Computed values

rutile SnO2 (P42/mnm), -1.5% biaxial strain in the (100) plane by WC → ΔE vs. the undeformed cell 3.550 meV atom⁻¹, mean in-plane stress σ_∥ (positive = tensile) -2.985 GPa
GdBi2O4Cl (P4/mmm), -3% biaxial strain in the (001) plane by DFT-PBEsol → lattice parameter along the a axis 3.751 Å, c 9.084 Å, D_calc 8.764 g/cm³, average nearest-neighbor distance 2.357 Å, min. Bi–1NN distance 2.200 Å, largest Bi–ligand distance in the first coordination shell 2.200 Å; vs measured: unstrained GdBi2O4Cl (P4/mmm): a = 3.876, c = 8.922 Å (powder, diffraction)
AlIn2BN4 (R3m) by hybrid DFT (HSE06) → lattice parameter along the a axis 3.200 Å, c 31.73 Å, D_calc 5.725 g/cm³, average nearest-neighbor distance 1.823 Å
NiLaO6Br (P312), ferromagnetic alignment by DFT (r2SCAN) → maximum atom-resolved spin moment 1.632 Bohr magnetons
3R-gallium selenide by DFT (LDA) → average volume per atom 24.0 Å3/atom; vs measured: GaSe (P63/mmc): volume 24.13 Å³/atom (diffraction)
Ge2MnTe4 (R-3m) by r2SCAN+rVV10 → net spin moment 0.50 μ_B/atom
V4Hf3N7 (C2/m) by DFT (LDA) → mean density of states in a window of roughly ±0.4 eV centred on E_F 0.344 states/eV per atom
BaRhF6 (barium hexafluororhodate(IV)) (R-3m) by DFT (r2SCAN) → mean density of states in a window of roughly ±0.2 eV centred on E_F 0.677 states/eV per atom, electron spin polarization in an energy window around E_F -99.97 %, maximum atom-resolved spin moment 0.681 Bohr magnetons
Sc6MoO12 (R-3) by DFT-PBEsol (remark: without LO-TO splitting) → highest Γ-point phonon frequency 789 cm^-1
Cu5Ir (R32), (10-10) plane strained biaxially by -1.5% by DFT (r2SCAN) → average volume per atom 11.9 Å3/atom
ZnBaGe2O6 (R-3) by MACE-MPA-0 (machine-learned potential) → average volume per atom 14.7 Å3/atom
Sn2NbSe3S3 (R3) by PET-OMat-S (machine-learned potential) (remark: doubtful: it includes the strain energy of another functional's geometry) → heat of formation -0.49 eV/atom
Co5V4Sb5 (I-4), +2% (100) biaxial strain, out-of-plane dimension fixed by DFT (r2SCAN) (remark: doubtful) → direction-averaged hole mass m_h (harmonic mean) 2.223 mₑ
MoSn2Se2Te4 (P3m1) by rev-vdW-DF2 → heat of formation -0.13 eV/atom
CoAg3Cu2 (C2/m), spins 120° spiral by DFT (LDA) (remark: doubtful) → energy relative to the state initialized with parallel spins 83.80 meV per Co atom
Cr5Ti3 (Im-3m), constrained to the V3Cr5 lattice by AM05 → net spin moment 0.00 μ_B/atom
C10H10Br2N2 (P-1), at 4 gigapascals by HISS (remark: doubtful) → direction-averaged hole mass m_h (harmonic mean) 1.988 mₑ
Ba2IrO4 (I4/mmm), +2% biaxial strain in the (001) plane by DFT (r2SCAN) → average volume per atom 15.8 Å3/atom
Al3Cu2Pd (P4/mmm), (001) plane strained biaxially by -1.6% by r2SCAN-L (remark: doubtful) → ΔE vs. the undeformed cell 1.551 meV atom⁻¹
Al3AgEu (I4mm) by DFT-PBEsol → average volume per atom 20.3 Å3/atom
CdNaI3 (R-3), (0001) plane strained biaxially by -1% by DFT (r2SCAN) → electron band mass 0.32 mₑ
RhSeBr (P3m1) by BEEF-vdW (remark: doubtful) → electron band mass 1.26 mₑ
Co2Cu2Ni3 (C2/m) by DFT-PBEsol → D_calc 9.395 g/cm³, average nearest-neighbor distance 2.437 Å, lattice parameter along the a axis 10.79 Å, b 2.455 Å, c 6.067 Å, conventional-cell β 112.2 degrees
HfZrSi (I4/mmm), constrained to the ZrTiSi lattice by PET-OMat-S (machine-learned potential) → compression modulus 175 GPa
TiMg6O8 (Fm-3m) by DFT (LDA) → calculated minimum direct band gap 3.678 eV
MgGeZnSe3 (P3m1), at 1.5 GPa by DFT (r2SCAN) → average volume per atom 20.2 Å3/atom
VTiHf2O8 (Pmmm) by SOGGA (remark: doubtful: it includes the strain energy of another functional's geometry) → heat of formation -3.07 eV/atom
Pd4NbTa (Cmmm) by MACE-MPA-0 (machine-learned potential) (remark: without LO-TO splitting) → highest Γ-point phonon frequency 203 cm^-1
CaCu5-type Co5Y by r2SCAN+rVV10 (remark: doubtful: the cells may be in different spin or electronic states, so their differences needn't come from the stated change) → net spin moment 1.29 μ_B/atom; vs measured: saturation moment per atom 1.32 μB (0 K)
C10H24P2O4 (C2/m), at 2 GPa by CAM-B3LYP → calculated band gap E_g 8.15 eV
Bi2InGaC2O2 (P3m1) by DFT-PBEsol → average volume per atom 15.7 Å3/atom
InZnPS (R3m) by DFT-PBEsol → Voigt–Reuss–Hill shear modulus 31.36 GPa, Young's modulus (Voigt–Reuss–Hill average) 81.73 GPa, elastic stiffness constant C11 117.5 GPa, elastic stiffness constant C12 47.13 GPa, elastic stiffness constant C13 41.07 GPa